Ca2 Mg1 Y1 [P4mm] by r²SCAN -> average volume per atom 34.9 Å^3/atom
Br6 Ge1 Mg1 Na2 [R3] by r²SCAN+rVV10 -> average volume per atom 27.6 Å^3/atom
Al12 Y4 Zn1 [Im-3m] by r²SCAN -> average volume per atom 19.2 Å^3/atom
N1 Y2 [R-3m] by r²SCAN+rVV10 -> average volume per atom 21.0 Å^3/atom
Ag1 Al1 Pd1 Sc1 [F-43m] by r²SCAN -> average volume per atom 16.8 Å^3/atom
La2 N6 Pu1 Sr3 [C2/m] by r²SCAN -> average volume per atom 17.6 Å^3/atom
Ag2 F8 Li1 Pb1 [P1] by r²SCAN -> average volume per atom 13.4 Å^3/atom
K2MnU2S6 [C2/m] by r²SCAN+rVV10 -> average volume per atom 26.9 Å^3/atom
Au3 Ca2 Sn1 [Fmmm] by r²SCAN -> average volume per atom 23.4 Å^3/atom
Co3 Ni1 Sc4 [P4/mmm] by r²SCAN -> average volume per atom 15.6 Å^3/atom
Ca1 Ga1 In1 O4 [Cmcm] by r²SCAN -> average volume per atom 13.8 Å^3/atom
Fe1 Rh1 Ta4 [P4/mcc] by r²SCAN -> average volume per atom 16.3 Å^3/atom
Mo2 Ni1 Rh9 [P-1] by r²SCAN -> average volume per atom 13.8 Å^3/atom
ScTiPt2Cu2Al2 [P-4m2] by r²SCAN -> average volume per atom 14.8 Å^3/atom
Au2 Mn1 Pd4 [P1] by r²SCAN -> average volume per atom 15.6 Å^3/atom
Ni(H2PO2)2·6H2O [C2/c] by r²SCAN+rVV10 -> average volume per atom 8.6 Å^3/atom [observed: volume = 9.18 Å³/atom (293 K, diffraction)]